First-principles data

## WMoO6 (space group Imma)
r2SCAN results
lattice constant a: 7.487 Å
lattice constant b: 7.487 Å
lattice constant c: 8.038 Å
density: 5.540 g/cm³
mean distance to the nearest neighbour: 1.812 Å
shortest distance from W to its first shell of neighbours: 1.739 Å

## Zn$_{2}$CdMgO$_{4}$ (space group R3m, rhombohedral), biaxial ε$_{∥}$ = -0.75%, (0001) plane
PBE results
lattice constant a: 3.314 Å
lattice constant c: 33.50 Å
density: 5.183 g/cm³
mean distance to the nearest neighbour: 2.011 Å
shortest distance from Mg to its first shell of neighbours: 1.963 Å
longest distance from Mg to its first shell of neighbours: 2.012 Å

## Sn$_{3}$S$_{4}$Se$_{2}$ (space group P-3m1, trigonal), biaxial ε$_{∥}$ = +0.75%, (0001) plane
PBE+D3(BJ) results
lattice constant a: 3.751 Å
lattice constant c: 17.44 Å
density: 5.020 g/cm³
mean distance to the nearest neighbour: 2.627 Å
shortest distance from S to its first shell of neighbours: 2.605 Å
longest distance from S to its first shell of neighbours: 2.608 Å

## VTaP$_{2}$ (space group C2, monoclinic), biaxial ε$_{∥}$ = -1%, (001) plane
r2SCAN results
lattice constant a: 4.560 Å
lattice constant b: 10.96 Å
lattice constant c: 7.256 Å
density: 8.486 g/cm³
mean distance to the nearest neighbour: 2.414 Å
shortest distance from Ta to its first shell of neighbours: 2.441 Å

## sphalerite ZnTe
PBEsol results
lattice constant a: 6.059 Å
density: 5.762 g/cm³
mean distance to the nearest neighbour: 2.624 Å
experimental value: a = 6.09 Å (zincblende, 300 K), density 5.51 g/cm³ (cubic, 298 K)

## B-Nb$_{2}$O$_{5}$
PBEsol results
lattice constant a: 12.79 Å
lattice constant b: 4.882 Å
lattice constant c: 5.545 Å
density: 5.265 g/cm³
mean distance to the nearest neighbour: 1.862 Å
β of the conventional cell: 104.4 °
experimental value: a = 12.73 Å (crystal structure determination, on the paper's own axes), density 5.29 g/cm³ (B, X-ray)

## SnTiMg$_{4}$O$_{8}$ (space group F-43m, cubic)
r2SCAN results
lattice constant a: 8.474 Å
density: 4.277 g/cm³
mean distance to the nearest neighbour: 1.946 Å
shortest distance from Mg to its first shell of neighbours: 2.045 Å
longest distance from Mg to its first shell of neighbours: 2.111 Å

## Sn$_{2}$ScKO$_{6}$ (space group Amm2, orthorhombic)
r2SCAN results
lattice constant a: 8.048 Å
lattice constant b: 5.641 Å
lattice constant c: 5.851 Å
density: 5.219 g/cm³
mean distance to the nearest neighbour: 2.094 Å
shortest distance from Sc to its first shell of neighbours: 2.013 Å